BaMnPbBi (space group Imm2), uniaxially strained by +2.4% along [001] by GGA-PBEsol => net magnetization 0.01 μ_B/atom
Bi2FeAlO6 (space group P4/mmm), at 1.5 GPa by optB88-vdW (remark: doubtful) => net magnetization 0.15 μ_B/atom
Ni2MnIn (space group Fm-3m) by WC => net magnetization 1.03 μ_B/atom [expt.: net moment = 1.1 μB/atom]
PdCoNi<sub>6</sub> (space group R-3m), at 20 GPa by r²SCAN => net magnetization 0.74 μ_B/atom
CoZn<sub>5</sub>O<sub>6</sub> (space group P3m1), +2% biaxial (0001) strain at constant perpendicular cell length by GGA-PBE => net magnetization 0.25 μ_B/atom
LiFe<sub>6</sub>Ga<sub>4</sub> (space group R-3m) by GGA-PBE => net magnetization 1.08 μ_B/atom
CdI2-type cobalt dibromide, constrained to the FeBr<sub>2</sub> lattice by rev-vdW-DF2 => net magnetization 1.00 μ_B/atom
Fe<sub>2</sub>Co<sub>2</sub>PtNi<sub>3</sub> (space group P4mm), uniaxially strained by -3% along [001] by GGA-PBE => net magnetization 1.40 μ_B/atom
HgMnS<sub>2</sub> (space group Cm), (001)-plane biaxial strain: -1.6% by RPBE => net magnetization 0.00 μ_B/atom
CoMo<sub>3</sub> (space group R-3m) by GGA-PBE (remark: not the ground state) => net magnetization 0.00 μ_B/atom
FeGeSi (space group Fmmm), +3% biaxial strain in the (001) plane by TPSS => net magnetization 0.00 μ_B/atom
CrMnAs2 (space group P-3m1) by GGA-PBE => net magnetization 1.32 μ_B/atom